With LDA, we obtain for BaSr2Ge3O9 (space group No. 123) (+4.5% biaxial strain in the (110) plane) a DOS within ~0.4 eV of EF of 0.222 states/eV per atom. With rev-vdW-DF2, we obtain for B2NP (space group No. 187) a heat of formation of 0.11 eV/atom. Calculations on ScSbO4 (space group No. 141) with LDA yield a mean atomic volume of 12.6 Å^3/atom. With PBE+SOC, we obtain for cubic caesium lead fluoride (-1.5% uniaxial strain along [001]) a computed VBM–CBM gap of 1.57 eV. Experimentally, unstrained PtSe2 (1T, P-3m1) has a = 3.728, c = 5.081 Å. Experimentally, unstrained PtSe2 (P-3m1) has a density of 9.53 g/cm³. With PBE+D3(BJ), we obtain for 1T-PtSe2 (space group P-3m1) (+2.4% uniaxial strain along [1-100]) a unit-cell parameter a of 3.835 Å, a length of lattice vector c of 4.759 Å, a ρ of 9.828 g/cm^3, a ⟨dNN⟩ of 2.527 Å, a minimum first-shell coordination distance d_min of Se of 2.527 Å and a maximum distance from Se to its first-shell neighbors of 2.547 Å. In the lab, NaOH (Cmcm) shows a = 3.404 Å (alpha, orthorhombic, 300 K, Cmcm setting, synchrotron powder X-ray diffraction, on the paper's own axes) and a density of 2.03 g/cm³. With PBE, we obtain for alpha-caustic soda a unit-cell parameter a of 3.436 Å, a length of lattice vector c of 3.422 Å, a ρ of 1.947 g/cm^3, a ⟨dNN⟩ of 1.425 Å, a minimum first-shell coordination distance d_min of O of 0.970 Å and a maximum distance from O to its first-shell neighbors of 0.970 Å. Calculations on VNbC2 (space group No. 187) with PET-OMat-S (machine-learned potential) yield a lowest q = 0 optical phonon frequency ν_opt (minus sign if imaginary) of 196.4 cm⁻¹. With PBE+D3(BJ), we obtain for vanadium(IV) sulfide (VS2) (space group No. 164) an average Fermi velocity of 3.403 10⁵ m/s, an isotropically averaged Drude plasma energy of 3.940 eV, an intraband plasma energy for polarisation parallel to the basal plane of 4.420 eV, an orientation-averaged ρλ product of 12.14 10⁻¹⁶ Ω m² and a (ρλ)_ab of 9.890 10⁻¹⁶ Ω m². Calculations on Cd4Zn2S5Te (space group No. 156) (at 2 GPa) with PBE0+D4 yield a computed lowest direct band-gap energy E_dir of 1.825 eV. When SiO2 (P42/mnm) is measured, the optical gap is 8.75 eV (single crystal, 290 K, optical absorption threshold). With PBE, we obtain for silicon(IV) oxide (SiO2) (space group No. 180) a computed lowest direct band-gap energy E_dir of 5.750 eV. With r2SCAN, we obtain for LaScGe (space group No. 139) a DOS within ~0.2 eV of EF of 1.129 states/eV per atom. In experiments on NiSi (Pnma), the formation enthalpy is -85.9 kJ/mol, or -0.445 eV/atom. With LDA, we obtain for B20 NiSi (space group P213) (remark: doubtful: it includes the strain energy of another functional's geometry) a heat of formation of -0.49 eV/atom.